Computed values

## Li₄Na₂HgPb [P4/mmm]
PET-OMat-S (machine-learned potential) results
remark: doubtful: the cell and its end members may not have kept one structure
ΔH_mix relative to Li₂NaPb (Fm3̄m) and Li₂NaHg (Fm3̄m): 5.461 meV per atom

## Sn₂Ge₂Te₅Se₃, 2D sheet
MACE-MPA-0 (machine-learned potential) results
formation energy: -0.08 eV/atom

## Co2Pt3CuAl6 [Pmm2]
PET-OMat-S (machine-learned potential) results
cell volume per atom: 13.5 Å3/atom

## Rb2KCrF6 [Fm-3m]
PBEsol+U results
cell volume per atom: 17.2 Å3/atom
experiment: volume = 17.14 Å³/atom (diffraction)